- CdZn2Se3 (space group #156): GW (G0W0@LDA) calculated E_g^dir 1.544 eV
- Pb3SeO6 (space group #11): PBE0@PBE calculated E_g^dir 4.284 eV
- rutile GeO2 (space group P42/mnm), +1.5% uniaxial strain along [001], other dimensions held: HSE06@PBE calculated E_g^dir 3.125 eV; vs measured: unstrained GeO2 (rutile, P42/mnm): band gap = 4.68 eV (10 K, optical absorption)
- NaCl-type magnesium telluride, +1% uniaxial strain along [111]: DFT-LDA calculated E_g^dir 2.152 eV; vs measured: unstrained MgTe (F-43m): band gap = 3.5 eV (quoted in the Experimental column of Table 1)
- Mg4SeTe3 (space group P-4m2), +1.5% biaxial strain in the (100) plane, other dimensions held: HSE06@PBE calculated E_g^dir 2.841 eV
- Ga2Al3P2As3 (space group Imm2), -3% biaxial strain in the (100) plane, other dimensions held: HSE06@PBE calculated E_g^dir 1.923 eV
- pre-perovskite lead titanate, -1.5% biaxial strain in the (110) plane: DFT (PBE) calculated E_g^dir 2.491 eV
- cadmium pyrophosphate (space group #12), on the lattice of Cd2V2O7: HSE06 hybrid DFT calculated E_g^dir 4.170 eV
- cubic tungsten trioxide, -0.5% biaxial strain in the (001) plane: PBE0@PBE calculated E_g^dir 3.818 eV; vs measured: unstrained WO3 (P21/c): smallest direct gap = 3.5 eV (direct optical gap, photoelectrochemical)
- In3GaTe4 (space group #156): DFT-LDA (remark: doubtful: the gap is so narrow that the bands may be crossed or inverted) calculated E_g^dir 0.021 eV
- BaMgFeH6 (space group #216): GW (G0W0@PBE) calculated E_g^dir 2.160 eV
- dolomite-type SrB2SnO6: HSEsol calculated E_g^dir 5.763 eV
- CaMgTi2O6 (space group #121): MS2 calculated E_g^dir 2.784 eV
- Sr2CdP2 (space group Ibam): HSE06 hybrid DFT calculated E_g^dir 1.679 eV
- RbSrLaTeO6 (space group #216), +0.8% biaxial strain in the (111) plane: HSE06@PBE (remark: doubtful: the cells may differ in a second way, such as a distortion that only some of them made, so their differences needn't come from the stated change) calculated E_g^dir 4.855 eV
- cubic perovskite barium titanate, +2.4% biaxial strain in the (001) plane, other dimensions held: GW (G0W0@LDA) calculated E_g^dir 3.096 eV; vs measured: unstrained BaTiO3 (Pm-3m): band gap = 3.41 eV (thermal gap from high-temperature equilibrium conductivity (above 600 C), conductivity minimum vs PO2)
- Pb2HfZrO6 (space group P4/mmm): HSE06@PBE calculated E_g^dir 3.505 eV
- SnGe5Si10 (space group #1), -2.4% uniaxial strain along [010]: HSE06@PBE calculated E_g^dir 0.877 eV
- HfSnSSe3 (space group #156), at 4.5 GPa: B3LYP calculated E_g^dir 2.273 eV
- BaPbPI (space group #25): B3LYP calculated E_g^dir 1.776 eV
- B4 magnesium oxide, -2% biaxial strain in the (10-10) plane: GW (G0W0@PBE) calculated E_g^dir 5.601 eV; vs measured: unstrained MgO (Fm-3m): band gap = 7.8 eV
- GaAl3N4 (space group #215), +5.4% shear strain between [001] and [110]: GW (G0W0@PBEsol) calculated E_g^dir 4.513 eV; vs measured: Al0.75Ga0.25N (alloy, wurtzite, P63mc): band gap = 5.25 eV (film, 300 K, deep-UV photoluminescence)
- B1 sodium hydride: HSE06 hybrid DFT calculated E_g^dir 5.824 eV
- BaSrZr2O6 (space group #123), +0.75% biaxial strain in the (001) plane: PBE0@PBE calculated E_g^dir 6.052 eV
- ScInN2 (space group #164): DFT (PBE) calculated E_g^dir 1.155 eV
- PbFCl-type BaFCl, +2.4% biaxial strain in the (001) plane, other dimensions held: WC calculated E_g^dir 5.413 eV
- FeGa3 (space group P42/mnm): DFT-LDA calculated E_g^dir 0.648 eV
- SrAl2SnO6 (space group #155): HSE06@PBE calculated E_g^dir 2.215 eV
- CuAu-ordered Ga2PAs: DFT (PBE) calculated E_g^dir 0.803 eV; vs measured: GaP0.5As0.5 (alloy, F-43m): smallest direct gap = 2.04 eV (polycrystal, 1e+17 carriers per cm³, 300 K, electroreflectance)
- LiTaO3 (space group Pm-3m): DFT (PBEsol) calculated E_g^dir 3.046 eV; vs measured: LiTaO3 (R3c): smallest direct gap = 4.9 eV (298 K)
- Ge2SeS (space group #26): HSE06@PBE calculated E_g^dir 1.719 eV; vs measured: Ge2SeS (alloy, Pnma): smallest direct gap = 1.38 eV (polarised absorption and photoreflectance)
- titanium orthosilicate (space group #187): DFT (PBEsol) calculated E_g^dir 3.923 eV